Calculated properties

We ran DFT-PBEsol on the (1 0 0) MnPd$_{10}$ surface (C2/m, no. 12) (d$_{slab}$ = 13.4 Å) and found that its surface energy is 2.0 J m-2.
We ran DFT (LDA) on In$_\text{Mg}$ in MgLaNi$_{2}$As$_{2}$ (C2/m, no. 12) (1 out of 4) (remark: doubtful: it includes the strain energy of another functional's geometry) and found that its energy of substitution is 1.1 eV.
When Sn$_\text{Ni}$ (site 1 of 2) in MgNi$_{2}$IrO$_{6}$ (R3, no. 146) (1 out of 8) is calculated with DFT-PBEsol, the energy of substitution is -1.7 eV.
When Y$_{2}$RhSi$_{3}$ (P6$_{3}$/mmc, no. 194) is calculated with DFT-r2SCAN, the lattice constant a is 8.139 angstrom and the cell parameter along the c axis is 7.965 angstrom. When Y2RhSi3 (P63/mmc) is measured, a = 8.086, c = 7.829 Å.